Calculated properties

Q: What does r²SCAN give for K3U2O7 [I4/mmm]?
A: The theoretical specific capacity for lithium insertion is 38 mAh/g.

Q: What does an estimate of Ce³⁺'s light (r2SCAN+U ΔSCF and a learned potential's force constants, scaled to measurement) give for Ca2P2S6 [P21/c]?
A: The estimated Ce³⁺ 5d→4f emission energy is 2.73 eV.

Task: estimate the r²SCAN result for La2Zn2O5 [Pnma].
Answer: low-frequency dielectric constant 24.4

Q: What does r²SCAN give for NaLuS2 [R-3m]?
A: The enthalpy of formation is -2.11 eV per atom.

Q: What does r²SCAN give for Hf2Ti3Si4(001) surface [P4_12_12]?
A: The surface energy is 2.38 J/m².

Task: estimate the r²SCAN result for antiperovskite Ni3CdN.
Answer: lowest energy change on exchanging the positions of two dissimilar atoms 2.44 eV

Task: estimate the r²SCAN result for Sc2Mn12Si7 [P-6] (remark: the magnetic order is undecided).
Answer: net spin moment 0.04 Bohr magnetons per atom

Task: estimate the DD-r2SCANH with spin-orbit coupling result for Al2BiP [I-42d].
Answer: computed band-gap energy 1.30 eV

Q: What does r²SCAN give for NpAl4 [Imma]?
A: The mass density is 6.03 g/cc, the ΔE vs. competing phases is -14 meV atom⁻¹, the cohesive energy Ec is 4.06 eV per atom and the total DOS at the Fermi energy is 0.28 per eV per atom.
In experiments on NpAl4 (Imma), the density is 6.037 g/cm³ (X-ray density).

Task: estimate the r²SCAN result for the neutral point defect Vac(Ca) in LiCaAs [Pnma] (at the Ca-rich extreme).
Answer: ΔEf 3.77 eV

Q: What does r²SCAN give for the (110) surface of HoPO4 [P21/c] (remark: 4f levels left out)?
A: The IP is 7.50 eV.

Q: What does r²SCAN give for Cu2HgO4 [I4_1/a]?
A: The enthalpy of formation is -0.56 eV per atom.

Task: estimate the r2SCAN, from the Fermi surface result for ZrNi4In [F-43m].
Answer: direction-averaged plasma frequency 3.13 eV

Q: What does rev-vdW-DF2 give for TaHSe [P-3m1]?
A: The net spin moment is 0.00 Bohr magnetons per atom.

Task: estimate the r2SCAN+U+rVV10 result for BiNi2SbO6(1-12) surface [P-1].
Answer: surface energy 1.19 J/m²

Task: estimate the r²SCAN result for the point defect Cl(i) in Zr8N7 [C2/m] (remark: with one N atom pushed out of its site).
Answer: volume change on inserting one Cl atom 12.3 Å3

Task: estimate the r2SCAN+rVV10 result for Na6MgO4(11-20) surface [P6_3mc].
Answer: surface energy 0.70 J/m²

Q: What does GW (G0W0@HSE06) give for Ag2CuAsS4 [I-4] (start: HSE06)?
A: The computed band-gap energy is 1.39 eV.

Q: What does r2SCAN+rVV10 give for BaAc5Te8 [I-4]?
A: The mass density is 7.60 g/cc, the ΔE vs. competing phases is -16 meV atom⁻¹, the cohesive energy Ec is 4.91 eV per atom and the total DOS at the Fermi energy is 0.56 per eV per atom.

Q: What does r²SCAN give for CrMnB3 [Cmcm] (remark: the magnetic order is undecided)?
A: The largest atomic magnetic moment is 2.33 μB, the magnetization is 0.00 T, the modulus of the electron spin polarization P(EF) is 0.00 % and the energy of the lowest non-ferromagnetic order relative to the ferromagnetic state is -40 meV per magnetic atom.

Task: estimate the r²SCAN result for the (11-21) surface of Sc3Rh2Hg3 [P-62m].
Answer: surface energy 1.14 J/m²

Task: estimate the HSE result for Ga2GeS [I-42d].
Answer: smallest HSE06-calculated vertical energy distance from the hole band to the next band near the VB edge 0.01 eV and assured valence-band density of states effective mass at the HSE06 level 1.52 mₑ

Q: What does r2SCAN+rVV10 give for LaAgSb2 [P4/nmm]?
A: The mass density is 7.70 g/cc, the ΔE vs. competing phases is -63 meV atom⁻¹, the cohesive energy Ec is 4.11 eV per atom and the total DOS at the Fermi energy is 0.17 per eV per atom.

Task: estimate the r²SCAN result for L10 CrPt(001) surface.
Answer: surface energy 2.45 J/m²

Q: What does HSE give for (HNO3)(XeF2) [Pnma]?
A: The computed band-gap energy is 4.72 eV.

Q: What does r2SCAN+rVV10 give for K2(SeH)Br [P21/m]?
A: The mass density is 2.73 g/cc, the ΔE vs. competing phases is 9 meV atom⁻¹ and the cohesive energy Ec is 2.95 eV per atom.

Task: estimate the HSE result for zinc-blende cuprous iodide.
Answer: computed direct band gap 2.72 eV and computed band gap in the presence of spin-orbit coupling 2.49 eV
In experiments on it, the band gap is 2.95 eV and the band gap is 3.06 eV (sphalerite, 298 K).

Task: estimate the r²SCAN result for LaPdGa(101) surface [Pnma].
Answer: r²SCAN adsorption energy of C 2.297 eV, DFT-r2SCAN CH3 adsorption energy 0.28 eV and r2SCAN adsorption energy of C relative to that of CH3 2.02 eV

Task: estimate the r²SCAN result for Rh2Ga [Pnma].
Answer: lowest energy change on exchanging the positions of two dissimilar atoms 1.41 eV

Task: estimate the r²SCAN result for Au in dilute solid solution in epsilon-Ag3Sn [Pmmn].
Answer: dilute heat of solution of Au -0.20 eV, solution energy of Au at the solubility limit 0.09 eV, lattice volume change per dissolved gold atom -6.5 Å3 and E_bind(Au–vac) -0.10 eV

Q: What does r²SCAN give for Na3VSe4 [I-43m]?
A: The cell volume per atom is 24.7 Å³ per atom.

Task: estimate the r²SCAN result for Cr9CoB6 [I4/m].
Answer: net spin moment 0.00 Bohr magnetons per atom